* trigonal LuY₂Ni₃Sb₃ (P3m1), -2% axial strain in the [11-20] direction: PET-MAD-S 1.6+D3(BJ) (machine-learned potential) volume 20.2 Å³/atom
* trigonal AuGaSe₂ (P3m1): PBEsol volume 25.1 Å³/atom
* rhombohedral IrNiSi₄ (R-3m), under 2 GPa: PBEsol volume 14.0 Å³/atom
* trigonal HfZr₂S₆ (P-3m1), (0001) in-plane biaxial strain of -1.5%: PBEsol volume 18.2 Å³/atom
* Ag2PbO2 (C2/c): CHGNet 0.3.0 (machine-learned potential) volume 18.5 Å³/atom; vs observed: volume 17.34 Å³/atom (diffraction)
* tetragonal RuIr (P4/mmm): r2SCAN volume 13.9 Å³/atom
* cubic Cu₄ICl₃ (P-43m), (111) in-plane biaxial strain of -2%: MACE-MPA-0 (machine-learned potential) volume 21.6 Å³/atom
* wurtzite beryllium telluride: SCAN volume 22.4 Å³/atom
* HfVO4 (I41md): PBE volume 11.4 Å³/atom
* trigonal Sr₅V₃Mn₂O₁₅ (P-3m1): PBE+U volume 12.6 Å³/atom
* cubic Ni₂Co₂₁B₆ (Fm-3m): PBE volume 9.7 Å³/atom
* cubic AlSb (aluminium antimonide) (F-43m): PBE+D3 volume 29.8 Å³/atom; vs observed: volume 28.86 Å³/atom (diffraction)